Calculated properties

* Eu2H6Mg (P-3m1): DFT-HSE06 largest atomic spin magnetic moment 6.811 μB
* F6Mn2Pb (P-31m), constrained to the PbCo2F6 lattice: MS-PBEl largest atomic spin magnetic moment 4.595 μB
* wolframite-type MoNiO4, -0.8% uniaxial deformation along [010]: DFT-PBEsol largest atomic spin magnetic moment 1.453 μB, strain energy per atom 0.396 meV per atom, uniaxial stress (+ tensile, − compressive) -1.393 GPa; vs measured: unstrained MoNiO4 (C2/m): ordered moment = 1.62 μB (for Ni, 1.5 K, neutron powder diffraction)
* La2NiO6V (R-3): DFT-HSE06 (remark: not the ground state) largest atomic spin magnetic moment 1.693 μB
* FePd4 (I4/m), parallel magnetic moments: v2-sregTM largest atomic spin magnetic moment 3.301 μB
* Ba3NiO4 (R-3c), +1% uniaxial deformation along [0001]: DFT-r2SCAN largest atomic spin magnetic moment 1.371 μB, strain energy per atom 0.367 meV per atom, uniaxial stress (+ tensile, − compressive) 0.830 GPa
* Br4CrLi2 (C2/m), (010) biaxial strain, ε_∥ = +1.6%, ε_⊥ = 0: vdW-DF-C09 largest atomic spin magnetic moment 3.712 μB
* CuGeMn2 (P4/mmm), up-up-down-down spin configuration: SCAN+rVV10 largest atomic spin magnetic moment 3.269 μB
* infinite-layer NiO2Y (P4/mmm): mBEEF (remark: doubtful) largest atomic spin magnetic moment 0.942 μB
* RbCr5S8 (C2/m), +1% biaxial strain in the (001) plane: DFT-HSE06 largest atomic spin magnetic moment 3.094 μB
* AlCrF6 (Fm-3m), constrained to the MoAlF6 lattice: SCAN largest atomic spin magnetic moment 2.846 μB
* NiO (Fm-3m), under biaxial strain of -0.8% in the (001) plane: HSEsol (remark: not the ground state) largest atomic spin magnetic moment 1.730 μB; vs measured: unstrained NiO (Fm-3m): ordered moment = 1.8 μB (for Ni, antiferromagnetic)
* CaCr2S4 (P2/m), parallel magnetic moments: WC largest atomic spin magnetic moment 2.750 μB
* Fe3N8 (R-3m), two-up, one-down spin sequence: WC largest atomic spin magnetic moment 0.977 μB, total energy with respect to the ferromagnetically initialised state 48.75 meV per Fe atom
* BaFeLa2O6 (R-3): DFT-r2SCAN largest atomic spin magnetic moment 1.911 μB
* CuMnRbTe2 (I-4m2): PBEsol+SOC largest atomic spin magnetic moment 4.149 μB, largest single-atom μ_orb (magnitude) 0.031 μB